DFT results

Within LAK, ZrMoN2 [P-3m1] is found to have a calculated E_g of 0.0 eV.
SnSiGe₂ [R3m, No. 160] (-3% (0001) biaxial strain) was studied in GFN1-xTB (tight binding), where its E_strain equals 18.34 meV atom⁻¹ and its average in-plane stress (tensile positive) equals -3.689 GPa.
MgZnSnO₄ [Imma, No. 74] (+2% (001) biaxial strain) was studied in SevenNet-0 (machine-learned potential), where its cell volume per atom equals 12 Å3/atom.
Within PBEsol, Mg₂OsH₆ [Fm-3m, No. 225] (+1% (111) biaxial strain) (remark: without LO-TO splitting) is found to have a top zone-centre optical mode of 2087 cm-1.
Co3O4 [Fd-3m] (at 4.5 GPa) was studied in PBEsol+U, where its maximum local spin moment equals 2.955 μB. Measurements on Co3O4 (normal spinel, Fd-3m) at ambient pressure find an ordered moment of 3.02 μB (for Co).
Within PBEsol, zinc-blende GaP [F-43m] (+1% biaxial strain in the (110) plane) is found to have a harmonic average of the effective mass of holes over crystal directions of 0.205 m_e, an E_strain of 2.121 meV atom⁻¹ and an average in-plane stress (tensile positive) of 1.818 GPa. Experiment gives unstrained GaP (F-43m) a hole mass of 0.6 m_e (weighted average).
Within PBEsol, NbO2 [I41/amd] (-1.5% uniaxial strain along [001]) is found to have a ⟨ε_⊥⟩ of 0.102 %.
Sc₄GaN₅ [C2/m, No. 12] was studied in PBEsol, where its shear sound speed (polycrystalline) equals 5.340 km/s and its Debye temperature from elastic wave velocities equals 795.8 K.
Within PBEsol, Au₅Cu₃Sn₈ [P2/m, No. 10] (ε_[001] = -1%, uniaxial) is found to have a cell volume per atom of 21 Å3/atom.
Within r²SCAN+rVV10, GaB₂N₃ [P-6m2, No. 187] is found to have an electronic density of states near the Fermi level (within about 0.4 eV) of 0.230 states/eV per atom.
B1 ZrN was studied in revTPSS, where its ΔH_f equals -1.9 eV atom⁻¹. Measurements on it find a formation enthalpy of -364.91 kJ/mol (298 K).
Within PBEsol, GaAlNAs [Pmm2, No. 25] (ε_[001] = -2%, uniaxial) is found to have a cell parameter a of 3.536 Å, a length of lattice vector b of 3.642 Å, a cell length c of 4.949 Å, a D_calc of 4.838 g/cm³, a ⟨d_NN⟩ of 2.090 Å and a shortest center-to-vertex distance in the As coordination polyhedron of 2.356 Å.
Within PET-OMAD-S+D3(BJ) (machine-learned potential), fluorite-type BaCl₂ is found to have a cell volume per atom of 31 Å3/atom. Experimentally, it has a volume of 32.95 Å³/atom (diffraction).
CaPt₅ [P6/mmm, No. 191] was studied in PW91, where its electronic density of states near the Fermi level (within about 0.2 eV) equals 0.572 states/eV per atom.
InGaS2 [I222] was studied in PBE, where its ΔH_f equals -0.6 eV atom⁻¹.
GeTiO₄ [P312, No. 149] was studied in r2SCAN, where its cell volume per atom equals 21 Å3/atom.